Calculated properties

formula  symmetry  case  functional  remark  V/N [Å³ per atom]  observed
aluminium  Cmcm  -  PET-OMAD-S (machine-learned potential)  -  17  Al (Fm-3m): volume 16.41 Å³/atom (diffraction)
beta′-AgZn  Pm-3m  -  optB88-vdW  -  16  volume 15.72 Å³/atom (diffraction)
low quartz (silicon dioxide)  -  +3.6% isotropic strain within the (0001) plane  Tersoff (force field)  -  14  unstrained SiO2 (P3121): volume 12.62 Å³/atom (diffraction)
B1 cadmium(II) oxide  -  -  optB88-vdW  -  14  volume 12.94 Å³/atom (diffraction)
tantalum(V) oxide  Cmmm  +1% isotropic strain within the (001) plane  rev-vdW-DF2  -  14  unstrained Ta2O5 (Pmmm): volume 12.73 Å³/atom (diffraction)
Ni-Au-Cu-Al compound NiAuCuAl  F-43m  -  PBE  -  14  -
B2 MnRh  -  +2% isotropic strain within the (001) plane  revPBE  -  15  unstrained MnRh (Pm-3m): volume 14.20 Å³/atom (diffraction)
Ba2PbHfO6 (barium lead hafnium oxide)  Fm-3m  -  MACE-MPA-0 (machine-learned potential)  -  16  -
PdCoO2 delafossite  -  -  LDA  -  10  -
cubic strontium difluoride  -  under 8 GPa  PBE  -  15  SrF2 (Fm-3m) at ambient pressure: volume 15.54 Å³/atom (diffraction)
AlB3N2P2  Cm  -  PET-MAD-S 1.6 (machine-learned potential)  -  10  -
zinc tin trioxide  R32  -2.4% isotropic strain within the (0001) plane  PBE  -  12  -
body-centered cubic metallic lithium  -  -  PBE  -  20  volume 21.61 Å³/atom (293 K, diffraction)
WMoO6  Cmm2  started as Cmm2 (form 1)  PET-OMat-S (machine-learned potential)  -  14  -
V3Mn3Sn2  Amm2  +0.8% biaxial strain in the (001) plane  SevenNet-l3i5 (machine-learned potential)  -  15  -
Ga3NO3  P63/m  -0.5% biaxial strain in the (0001) plane  PBEsol  -  13  -
Hf-Nb-W-Mo compound HfNbW2Mo4  P4/mmm  -  SevenNet-0 (machine-learned potential)  -  17  -
bixbyite lanthanum(III) oxide  -  -  r2SCAN  -  18  volume 18.62 Å³/atom (diffraction)
SiGa  I-4m2  -  PBEsol  doubtful  17  -
GeSi2  P3m1  +2% uniaxial strain along [0001]  GFN1-xTB (tight binding)  -  23  -
zinc-blende ZnSe  -  -  PBEsol  -  22  volume 22.55 Å³/atom (diffraction)
Ta-Mn-Al compound TaMnAl10  P312  -  LDA  -  15  -
AlGa3B4N4As4  P-6m2  -  PET-OMAD-S+D3(BJ) (machine-learned potential)  -  15  -
Sn2GeSe6  P-31m  +1.2% isotropic strain within the (0001) plane  r2SCAN+D3(BJ)  -  26  -